Computed values

| formula | symmetry | case | experiment | method | remark | result |
|---|---|---|---|---|---|---|
| Ruddlesden–Popper Sr2FeO3F | - | - | - | r²SCAN+U | - | formation enthalpy -2.91 eV/atom |
| tetragonal Zr2Be2In | P4/mbm | (110)-oriented surface | - | r²SCAN | - | E_surf 2.04 J m-2 |
| Rh2Pt5 | C2/m | (112) surface | - | r²SCAN | - | E_surf 1.80 J m-2 |
| Hf2Ti3N4 | P-3m1 | - | - | r²SCAN+rVV10 | - | modulus of elasticity in shear 145 GPa; elastic modulus 364 GPa |
| zincite (ZnO) | - | shells: O 2p Zn 3d | - | PBEsol-1/2 on O 2p and Zn 3d | - | offset of the lowest direct bandgap above the fundamental bandgap in PBEsol-1/2 with the self-energy correction on oxygen 2p and zinc 3d 0.00 eV |
| monoclinic Ti2Nb2C3 | C2/m | - | - | r²SCAN | - | density 6.25 g/cm^3; energy relative to the most stable decomposition products 11 meV atom⁻¹; cohesive energy (E_coh) 7.24 eV/atom; Fermi-level density of states 0.32 per eV per atom |
| orthorhombic perovskite YGaO3 | - | Br_i | - | the study of a defect (r²SCAN, against HSE06's band edges) | - | defect formation enthalpy at mid-gap E_F under the growth conditions most favourable to the defect 8.97 eV; interstitial formation energy at mid-gap (elemental reference) 7.89 eV |
| pyrite-type PtO2 | - | - | PtO2 (P-3m1): density = 10.2 g/cm³ | r²SCAN | - | density 12.67 g/cm^3; energy relative to the most stable decomposition products 54 meV atom⁻¹; cohesive energy (E_coh) 4.36 eV/atom |
| GdHCl2 | P63/mmc | - | - | r²SCAN+rVV10 | - | maximum local magnetic moment 6.83 Bohr magnetons; net magnetization 0.00 T; lowest energy among non-FM spin configurations, referenced to FM -4 meV per magnetic atom |
| monoclinic Rb16K7CuRh8Cl48 | Cm | - | - | HSEsol | - | formation enthalpy -1.62 eV/atom |
| tetragonal K2Ga3 | I4/mmm | - | - | r²SCAN+rVV10 | - | density 3.57 g/cm^3; energy relative to the most stable decomposition products -27 meV atom⁻¹; cohesive energy (E_coh) 2.42 eV/atom |
| orthorhombic NbRhP | Pnma | - | - | r²SCAN | - | net spin moment 0.00 μB per atom |
| ZrMoGe | Pnma | (210) surface | - | RPBE | - | non-dissociative N2 adsorption energy with the RPBE functional -1.23 eV |
| triclinic Ba7RhTi20O36 | P1 | - | - | r²SCAN+U | - | mean atomic volume 12.4 Å3/atom |
| tetragonal MgGa | I41/a | - | - | r²SCAN | - | modulus of elasticity in shear 23 GPa; elastic modulus 61 GPa |
| chernovite (YAsO4) | - | - | highest zone-centre phonon = 888 cm⁻¹ (powder, Raman) | HSE | without LO-TO splitting | highest-frequency Γ mode without LO–TO splitting 903 cm-1 |